We ran HISS on Y2Ir3Ga (space group R-3m) and found that its theoretical energy band gap is 0.00 eV. We ran HSE on V5Ga (space group Cmmm) (using the V5Si cell parameters) and found that its theoretical energy band gap is 0.00 eV. We ran PBE0+SOC on ZnPbF6 (space group R-3) (+2% uniaxial deformation along [1-100]) and found that its theoretical energy band gap is 4.92 eV. We ran r²SCAN on CaNiF6 (space group R-3) (uniaxial ε_[1-100] = +4.5%, ε⊥ = 0) and found that its theoretical energy band gap is 2.34 eV. When Na2AgCuTe2 (space group P-6m2) is calculated with mBEEF, the theoretical energy band gap is 0.47 eV. When WMo2Se2Te4 (space group P3m1) (+2% (0001) biaxial strain) is calculated with HSE, the theoretical energy band gap is 0.61 eV. We ran B3PW91 on NaAcPb2Se4 (space group I4/mmm) and found that its theoretical energy band gap is 1.78 eV. We ran N12 on LuIr (space group P63/mmc) (+1.2% uniaxial deformation along [0001]) and found that its theoretical energy band gap is 0.00 eV. We ran LDA (VWN) on Bi2SeTe2 (space group C2/m) and found that its theoretical energy band gap is 0.20 eV. When Bi2SeTe2 (kawazulite, rhombohedral tetradymite-type, R-3m) is measured, the band gap is 0.3 eV (single crystal, 295 K, infrared reflectance with Kramers-Kronig analysis). We ran TPSS on B2 FeSi ((001) plane strained biaxially by +3%, remaining dimensions unchanged) and found that its theoretical energy band gap is 0.00 eV. When unstrained FeSi (phase not stated) is measured, the band gap is 0.05 eV (100 to 170 K, transport gap from intrinsic conductivity, intrinsic conductivity Arrhenius fit). We ran HSE03 on AlTaO4 (space group C2/c) (remark: doubtful) and found that its theoretical energy band gap is 5.07 eV. When ordered Mg0.5Cd0.5O (space group I-42d) is calculated with r²SCAN, the theoretical energy band gap is 1.67 eV.